Simulation summary

At the SevenNet-0+D3(BJ) (machine-learned potential) level, CdCSe3 (R-3c) shows an elastic stiffness constant C44 of 11.46 GPa, a ν (Hill average) of 0.410, a speed of sound (longitudinal, polycrystalline) of 3.352 km/s, an isotropic aggregate V_S of 1.311 km/s and a θ_D from the mean sound velocity of 155.5 K. According to MEAM (force field), diamond (carbon) (+1.6% [001] uniaxial strain) has a cell volume per atom of 5.6 Å^3/atom. Measurements on unstrained C (Fd-3m) find a volume of 5.67 Å³/atom (323 K, diffraction). According to HSE06@PBE, BaCa₂As₂ (No. 164) has a computed E_g^dir of 2.251 eV. At the PBEsol level, Sc2InN3 (P-3m1) (remark: doubtful) shows a c-axis component of the lattice thermal conductivity tensor at 300 K of 8.819 W/mK. According to PET-OMat-S (machine-learned potential), CdS (P63/mmc) has a total energy per atom referenced to the wurtzite (B4) structure of 179.5 meV/atom. According to PBE, Al2AsSb (P-4m2) (+1.5% biaxial strain in the (001) plane, other dimensions held) has a CBM effective mass of 0.12 m_e. According to PBEsol, lanthanum(III) iodide (No. 225) has an elastic stiffness constant C11 of 42.50 GPa, an elastic stiffness constant C12 of 44.66 GPa and an elastic stiffness constant C44 of 29.57 GPa. According to PBEsol, rock-salt ScS (Fm-3m) (+1% biaxial strain in the (111) plane) has a bulk resistivity at room temperature of 30.4 micro-ohm cm. Measurements on unstrained ScS (Fm-3m) find a resistivity of 20 μΩ cm (300 K). According to PET-MAD-S 1.6 (machine-learned potential), LaRhSi₃ (No. 107) has a cell volume per atom of 17.9 Å^3/atom. According to PBE, cubic Laves phase YRh₂ has an electronic DOS in a window of about ±0.2 eV centered on the Fermi energy of 0.598 states/eV per atom. According to r²SCAN, zinc-blende aluminium arsenide (No. 216) (+1% [001] uniaxial strain) has an orientationally averaged effective hole mass (harmonic average) of 0.267 m_e, an E(ε) − E(0) of 0.575 meV/atom and a uniaxial stress σ (positive in tension) of 0.835 GPa. According to PBEsol, HfSiC2 (R3m) (+0.5% biaxial strain in the (0001) plane) has a cell volume per atom of 13.1 Å^3/atom. According to MACE-MPA-0 (machine-learned potential), NaNGeO (No. 160) has a cell volume per atom of 20.6 Å^3/atom. At the SevenNet-0 (machine-learned potential) level, Ti₄V₂CN (No. 164) (remark: doubtful: the cell is unstable against strain in DFT) shows an isotropic shear modulus μ (Hill approximation) of 46.86 GPa, a Hill Young's modulus E_H of 127.7 GPa, an elastic stiffness constant C11 of 241.3 GPa, an elastic stiffness constant C12 of 121.4 GPa, an elastic stiffness constant C13 of 101.0 GPa and an elastic stiffness constant C33 of 261.1 GPa. At the RPBE level, ZB indium monophosphide (ε_biax = +1.5% in the (001) plane, all other strains zero) shows an E(ε) − E(0) of 4.124 meV/atom and a direction-averaged in-plane stress σ_ip (positive for tension) of 1.720 GPa. At the PET-OMAD-S (machine-learned potential) level, tetragonal lead(II) titanate (No. 99) (pressure: 10 GPa) shows a B_0 of 184 GPa. Measurements on PbTiO3 (P4mm) at ambient pressure find a bulk modulus of 81.56 GPa. According to GW (G0W0 from PBE), 3C-carborundum has a computed band-gap energy of 2.22 eV. In the lab, it shows a band gap of 2.36 eV (3C, approximate). At the PBEsol level, rock-salt TiC (Fm-3m) (+0.8% biaxial strain in the (001) plane) shows an ab-plane electron-phonon resistivity at 300 K of 13.33 micro-ohm cm, a phonon-limited electrical resistivity ρ_c at 300 K of 12.87 micro-ohm cm, a dimensionless electron–phonon coupling λ_el-ph of 0.204 and an electron mean free path at 300 K of 20.98 nm. Measurements on unstrained TiC (Fm-3m) find a resistivity of 61 μΩ cm and a resistivity of 70 μΩ cm (ceramic, 293 K). According to PBEsol, zinc-blende gallium(III) antimonide (pressure: 3 GPa) has a CBM effective mass of 0.02 m_e. When GaSb (zincblende, F-43m) at ambient pressure is measured, the electron mass is 0.042 m_e (300 K). At the LDA level, ScY₂AlN₄ (No. 65) (keeping the ScIn₂AlN₄ lattice) shows a softest optical mode frequency at q = 0 (negative if unstable) of -257.8 1/cm. At the PBEsol level, CaGaSiH (No. 156) ((0001) plane strained biaxially by +3%) shows an elastic stiffness constant C44 of 37.48 GPa, an E(ε) − E(0) of 15.78 meV/atom, a ν (Hill average) of 0.173, a speed of sound (longitudinal, polycrystalline) of 5.445 km/s, an isotropic aggregate V_S of 3.422 km/s and a θ_D from the mean sound velocity of 435.6 K. At the PBEsol level, Pt₂CuAl (No. 156) shows a formation energy per atom of -0.32 eV/atom. According to PBEsol, A15 V₃Co (keeping the V₃Rh lattice) has a softest optical mode frequency at q = 0 (negative if unstable) of 147.4 1/cm. At the r²SCAN level, Ti₃WAl₂C₂ (No. 156) shows a B_0 of 167 GPa. According to PBEsol, Ag₃Ir (No. 221) has an electronic DOS in a window of about ±0.4 eV centered on the Fermi energy of 0.744 states/eV per atom, a maximum zone-centre phonon frequency ω_max of the modelled cell of 196.5 1/cm and a mixing enthalpy (reference states: Ir and Ag, both in space group Fm-3m) of 414.3 meV/atom. According to r²SCAN, Zr₂Ni (No. 140) (+2.4% [100] uniaxial strain) has a bulk resistivity at room temperature of 87.3 micro-ohm cm. According to PET-OMat-S (machine-learned potential), AlB₂N₃ (No. 119) ((100) plane strained biaxially by +0.5%) has an average κ_L at 300 K of 149.7 W/mK, a κ_L perpendicular to c at 300 K of 174.0 W/mK and an average lattice thermal conductivity of the isotopically pure crystal at 300 K of 160.2 W/mK. At the GW (G0W0 from PBE) level, MgZn2S3 (P3m1) shows a computed band-gap energy of 3.64 eV. According to SevenNet-0 (machine-learned potential), CaZn₂O₃ (No. 139) has a formation energy per atom of -1.84 eV/atom. At the PBEsol level, V₃Ir (No. 223) (keeping the Ti₃Ir lattice) shows a mean nearest-neighbor separation of 2.550 Å and a ⟨d_NN⟩ (V site, 14-fold coordination) of 2.879 Å. According to PET-OMAD-S (machine-learned potential), 1T-palladium ditelluride (pressure: 2 GPa) has a cell volume per atom of 23.2 Å^3/atom. Experiment gives PdTe2 (P-3m1) at ambient pressure a volume of 23.90 Å³/atom (113 K, diffraction). At the PBE+D3(BJ) level, CdCl2-type cadmium dibromide (pressure: 4 GPa) (remark: without LO-TO splitting) shows an ω_max(Γ) of 173 1/cm.